PBEsol run on Sc2RuNi in P4/mmm finished: lattice constant a = 3.174 Å, lattice constant c = 6.180 Å, density = 6.661 g/cm³, mean distance to the nearest neighbour = 2.722 Å
PBEsol+D3 run on alpha-MgCl2 in R-3m finished: volume = 21.3 Å³ per atom [lab value: volume = 21.88 Å³/atom (diffraction)]
HSE06 run on orthorhombic MgZn3S3Te in Pmn2_1 finished: volume = 22.7 Å³ per atom
r2SCAN run on monoclinic FeCr2S4 in C2/m, (001) plane strained biaxially by -1.6% finished: volume = 13.2 Å³ per atom [lab value: unstrained FeCr2S4 (Fd-3m): volume = 17.85 Å³/atom (diffraction)]
r2SCAN run on tetragonal VMnGa in I4mm finished: lowest optical phonon at the zone centre (negative if imaginary) = 193.9 cm⁻¹
SevenNet-l3i5+D3(BJ) (machine-learned potential) run on alpha-Bi2SeO5 in Aem2, +1.5% biaxial strain in the (001) plane finished: energy relative to the unstrained cell = 1.636 meV/atom, mean in-plane stress, positive in tension = 1.047 GPa
r2SCAN+D3(BJ) run on triclinic NbS2F2 in P-1, P = 2 GPa finished: volume = 15.7 Å³ per atom
PBE0-1/3 run on orthorhombic Mg2NiO3 in Immm, -0.5% [100] uniaxial strain finished: highest zone-centre vibration of the computed cell = 596.6 cm⁻¹, largest spin moment on one atom = 1.756 μB, energy relative to the unstrained cell = 0.235 meV/atom, uniaxial stress, positive in tension = -1.656 GPa
r2SCAN run on SbTe3 in P4/mmm finished: lowest optical phonon at the zone centre (negative if imaginary) = 32.60 cm⁻¹
r2SCAN run on SnGeO4 in I-4m2, -1.6% biaxial strain in the (001) plane finished: lattice constant a = 3.802 Å, lattice constant c = 9.864 Å, density = 5.948 g/cm³, mean distance to the nearest neighbour = 1.915 Å, shortest distance from Ge to its first shell of neighbours = 1.878 Å, longest distance from Ge to its first shell of neighbours = 1.933 Å
RPA@r2SCAN run on orthorhombic MoAlO4 in Cmmm finished: energy of formation = -2.49 eV per atom
sX-LDA run on tetragonal Ti2Si2TeSe in P4mm, with the lattice vectors of Zr2Si2TeSe (remark: doubtful: a control may not isolate what it is meant to, or may not be quite as described) finished: density of states within about 0.2 eV of the Fermi level = 0.197 states/eV per atom
r2SCAN run on cubic Laves phase ZrCr2 finished: density = 7.268 g/cm³, mean distance to the nearest neighbour = 2.652 Å, lattice constant a = 7.093 Å, mean distance from the Zr site to its 16 nearest neighbours = 2.973 Å [lab value: a = 7.204 Å (C15); ZrCr2 (phase not stated): density = 6.8 g/cm³]
PBEsol run on trigonal NaScCdF6 in P3 finished: energy of formation = -3.07 eV per atom
PBEsol run on Ti2NbIn in P4/mmm finished: resistivity at 300 K = 35.3 μΩ cm
PBEsol run on orthorhombic Ir6Zn3Al2Ga in Immm, [001], [010] shear strain component = +3.6% finished: lowest optical phonon at the zone centre (negative if imaginary) = 80.53 cm⁻¹
HSE06+D3(BJ) run on Ti2Sn3S10 in P-3m1 finished: calculated band gap = 1.10 eV
r2SCAN run on MoP in P-6m2 finished: density of states within about 0.2 eV of the Fermi level = 0.376 states/eV per atom, mean Fermi velocity = 6.365 10⁵ m/s, Drude plasma energy (mean over directions) = 5.485 eV, Drude plasma energy (in the basal plane) = 5.178 eV, Drude plasma energy (along c) = 6.054 eV, resistivity times mean free path, ρλ (mean over directions) = 11.49 10⁻¹⁶ Ω m²
PBEsol run on rhombohedral ZnGa4P4S in R3m, (11-20) plane strained biaxially by +1% (remark: without LO-TO splitting) finished: top optical phonon = 371 cm⁻¹
PBEsol run on tetragonal LiTl4F5 in I4/m finished: elastic constant C13 = 22.03 GPa, elastic constant C33 = 46.85 GPa, elastic constant C44 = 16.84 GPa, Poisson's ratio (Hill average) = 0.283, longitudinal speed of sound in a polycrystal = 2.151 km/s, transverse speed of sound in a polycrystal = 1.183 km/s
PBEsol run on MgZn5S4Se2 in P3m1 finished: hole mass (harmonic mean over directions) = 0.395 m_e, shear modulus (Hill average) = 28.19 GPa, Young's modulus (Hill average) = 74.46 GPa, elastic constant C11 = 110.2 GPa, elastic constant C12 = 52.56 GPa
PBEsol run on monoclinic AlGa3O6 in Pc finished: volume = 9.2 Å³ per atom
r2SCAN run on MoIrZn in P4mm finished: density of states within about 0.2 eV of the Fermi level = 0.380 states/eV per atom, Drude plasma energy (mean over directions) = 5.170 eV, Drude plasma energy (in the basal plane) = 5.879 eV, Drude plasma energy (along c) = 3.327 eV, resistivity times mean free path, ρλ (mean over directions) = 12.49 10⁻¹⁶ Ω m², resistivity times mean free path, ρλ (in the basal plane) = 9.517 10⁻¹⁶ Ω m²
LDA run on cubic Mg3GeN in Pm-3m finished: density of states within about 0.2 eV of the Fermi level = 0.551 states/eV per atom
PBEsol+D3 run on Ba4Se3Te in I4/mmm finished: calculated smallest direct gap = 1.584 eV
PBEsol run on rhombohedral In2O3 in R-3, [11-20], [1-100] shear strain component = +1.5% finished: energy relative to the unstrained cell = 0.693 meV/atom, shear stress = 1.097 GPa
HSE06 run on rhombohedral SrCu4Ag in R3m finished: bulk modulus = 58 GPa
PBEsol run on CdGePSb in I212121 finished: shear modulus (Hill average) = 25.75 GPa, Young's modulus (Hill average) = 67.10 GPa, Poisson's ratio (Hill average) = 0.303, longitudinal speed of sound in a polycrystal = 4.129 km/s, transverse speed of sound in a polycrystal = 2.195 km/s, elastic Debye temperature = 245.8 K
HSE12s run on LaNiO3 in Imma, +2.25% shear strain between [010] and [001] (remark: doubtful: the cell isn't fully relaxed) finished: calculated band gap = 0.00 eV [lab value: unstrained LaNiO3 (phase not stated): band gap = 0 eV (metallic, no gap)]
MACE-MPA-0 (machine-learned potential) run on Ca2MgTe3 in Cc finished: shear modulus (Hill average) = 7.90 GPa, Young's modulus (Hill average) = 21.79 GPa, Poisson's ratio (Hill average) = 0.379, longitudinal speed of sound in a polycrystal = 3.525 km/s, transverse speed of sound in a polycrystal = 1.555 km/s, elastic Debye temperature = 151.2 K
r2SCAN run on monoclinic PbSnSeS in C2/m finished: density = 6.725 g/cm³, mean distance to the nearest neighbour = 2.964 Å, lattice constant a = 14.09 Å, lattice constant b = 4.240 Å, lattice constant c = 7.335 Å, β of the conventional cell = 99.92 °
HSE06 run on Sc2InO in R-3m (remark: without LO-TO splitting) finished: top optical phonon = 427 cm⁻¹